1. alpha-NaFeO2-type LiNiO2, +0.75% biaxial strain in the (0001) plane: DFT-PBE average electron speed at the Fermi level 1.531 10⁵ m/s, spin polarisation near the Fermi level 99.95 %, largest on-site spin moment 0.767 μB, strain energy 0.843 meV/atom, average of the two in-plane principal stresses (tension taken as positive) 2.438 GPa
2. L12 Pd3Fe (Pm-3m): DFT-PBE compression modulus 169 GPa; vs measured: bulk modulus 183 GPa (atomically ordered cubic (Cu3Au type), high-pressure powder neutron diffraction)
3. WVSi2 (Pmm2, #25): DFT-PBE D(E) averaged from about 0.2 eV below to about 0.2 eV above EF 0.659 states/eV per atom, average electron speed at the Fermi level 3.539 10⁵ m/s
4. CdCoO2 (P-4m2, #115): DFT-PBEsol (remark: not the ground state) D(E) averaged from about 0.2 eV below to about 0.2 eV above EF 0.501 states/eV per atom, average electron speed at the Fermi level 1.650 10⁵ m/s, spin polarisation near the Fermi level -90.48 %, Voigt–Reuss–Hill shear modulus 16.53 GPa, isotropic Young's modulus in the Voigt–Reuss–Hill (VRH) scheme 47.51 GPa, single-crystal elastic constant C11 179.0 GPa